compound & symmetry & system & theory & remark & calculated VBM–CBM gap [eV] & experimental value \\
\hline
SnGa₄Se₇ & No. 7 & - & r2SCANh & - & 2.6 & band gap = 2.55 eV \\
NaCl-type potassium hydride & - & - & vdW-DF2 & - & 3.5 & - \\
CaMgSi (calcium magnesium silicide) & No. 62 & - & optB88-vdW & - & 0.0 & band gap = 0.26 eV (photoemission) \\
Mn2ZnAs2 & P-3m1 & on the r2SCAN structure & HLE17 & - & 0.8 & - \\
foordite tin niobate & - & geometry optimized with r2SCAN & G0W0 from r2SCAN, plus r2SCAN's shift by spin-orbit coupling & - & 3.1 & band gap = 2.4 eV \\
RbH₃Se₂O₆ & No. 19 & geometry optimized with r2SCAN & G0W0 from HSE06 & - & 7.5 & optical gap = 4.84 eV (single crystal, 293 K, optical absorption edge) \\
monoclinic gallia & - & geometry optimized with r2SCAN & HSE06 & - & 4.2 & band gap = 4.9 eV (monoclinic) \\
cubic BaF2 & Fm-3m & - & optB88-vdW & - & 6.7 & band gap = 11.0 eV (cubic fluorite) \\
NaSb & No. 14 & using the r2SCAN-rVV10 relaxed structure & HSE06 & - & 0.9 & band gap = 0.8 eV (monoclinic, approximate) \\
spinel Sc₂CdS₄ & - & - & HSE06+D3 & - & 1.9 & optical gap = 2.3 eV (spinel, optical absorption) \\
spinel CdTm₂S₄ & - & geometry optimized with r2SCAN & HSE06 & 4f levels left out & 2.1 & band gap = 2.4 eV (spinel) \\
natrotantite (Ta₄Na₂O₁₁) & - & geometry optimized with r2SCAN & an optimally tuned hybrid with spin-orbit coupling & - & 5.5 & band gap = 4.1 eV (powder, UV-vis diffuse reflectance) \\
MnNa₂Ge₂Se₆ & No. 140 & using the r2SCAN-rVV10 relaxed structure & PBE0 & - & 3.0 & optical gap = 1.93 eV (an indirect gap, at an unstated temperature, by UV-vis-NIR spectroscopy) \\
fluorite cadmium(II) fluoride & - & - & r2SCAN+rVV10 & - & 3.8 & band gap = 8.0 eV (cubic fluorite) \\
CuCdSe₂O₆ & No. 14 & geometry optimized with r2SCAN & B3LYP & - & 4.0 & - \\
EuVO₄ (europium vanadate) & No. 141 & geometry optimized with r2SCAN & r2SCAN0 & - & 4.9 & - \\
orthorhombic silicon(IV) sulfide & - & - & r2SCAN & - & 3.3 & - \\
B1 ytterbium monotelluride & - & - & r2SCAN0 & - & 2.2 & band gap = 2.0 eV \\
L21 VRu₂Ge & - & - & RPBE & - & 0.0 & - \\
orthorhombic Sb2Se3 & Pnma & on the r2SCAN+rVV10 structure & G0W0 from r2SCAN & - & 1.5 & band gap = 1.2 eV (orthorhombic) \\
langbeinite-type dithallium dicadmium sulfate & - & - & r2SCANh & - & 5.8 & - \\
UO₂ (uranium(IV) oxide) & No. 225 & - & HSEsol & - & 2.3 & band gap = 2.3 eV \\
γ-silver tungsten oxide & No. 227 & geometry optimized with r2SCAN & HSE06 & - & 3.3 & band gap = 3.21 eV (powder, diffuse reflectance) \\
2H-molybdenum(IV) selenide & - & - & r2SCAN+rVV10 & - & 1.0 & band gap = 1.09 eV (indirect, bulk) \\